Compound  Space group  System  Functional  Remark  Result  observed
beta-Ga2O3  C2/m  -4.5% biaxial strain in the (001) plane, other dimensions held  HSE06  -  calculated band gap 4.82 eV  unstrained Ga2O3 (monoclinic, C2/m): band gap = 4.9 eV
TaPtGa  F-43m  -  LDA  -  bulk modulus 205 GPa  -
Sr3CaS2O2  Cmmm  -  r²SCAN  -  mean distance from S to its 6 nearest neighbours 2.809 Å  -
BiGeTe2  R-3m  -  vdW-DF2  -  density of states within about 0.2 eV of the Fermi level 0.866 states/eV per atom; mean Fermi velocity 6.991 10⁵ m/s  -
MgCdSi2Sb4  I-4  -  mBEEF  doubtful  electron effective mass 0.09 electron masses  -
Li2GeSe3  Imm2  +2% biaxial strain in the (001) plane  PBEsol+D3  -  calculated smallest direct gap 0.686 eV  -
CdGaAsS  R3m  +2% biaxial strain in the (0001) plane  PET-OMAD-S+D3(BJ) (machine-learned potential)  -  volume 23.5 Å³ per atom  -
BaAg2Se2  I4/mmm  -  r²SCAN+D3(BJ)+SOC  -  calculated smallest direct gap 1.129 eV  -
B-type yttria  -  +2.25% uniaxial strain along [100]  SevenNet-0+D3(BJ) (machine-learned potential)  -  energy relative to the unstrained cell 2.403 meV/atom; uniaxial stress, positive in tension 2.490 GPa  -
Pd3Ni3GeSi2  P-6  -  SevenNet-0 (machine-learned potential)  -  lowest optical phonon at the zone centre (negative if imaginary) 89.45 cm⁻¹  -
RhP  Cmcm  -  PBEsol+DMFT  -  largest lasting moment of a d shell in the paramagnet 0.059 μB; largest instantaneous moment of a d shell 1.211 μB; mass enhancement of the quasiparticles 1.078  -
B5N4Sb  Imm2  -  N12  -  volume 7.7 Å³ per atom  -
AlB2-type calcium disilicide  P6/mmm  at 10 GPa  PBEsol  -  volume 17.3 Å³ per atom  CaSi2 (P-3m1) at ambient pressure: volume = 22.25 Å³/atom (diffraction)
MgAuCu2  I4/mmm  -  MACE-MPA-0 (machine-learned potential)  -  bulk modulus 103 GPa  -
La4S2TeSeH4  C2/m  -  PBEsol  -  hole mass (harmonic mean over directions) 0.686 m_e; shear modulus (Hill average) 52.16 GPa; Young's modulus (Hill average) 128.1 GPa; highest zone-centre vibration of the computed cell 1080 cm⁻¹; energy of mixing from La2STeH2 and La2SSeH2 in the P-3m1 structure 10.88 meV/atom; Poisson's ratio (Hill average) 0.228  -
TiNi2  Cmcm  +2% uniaxial strain along [010], other dimensions held  r²SCAN  doubtful: the average over energy may be far from the value at the Fermi level itself, and can even change the other way  density of states within about 0.2 eV of the Fermi level 0.868 states/eV per atom  -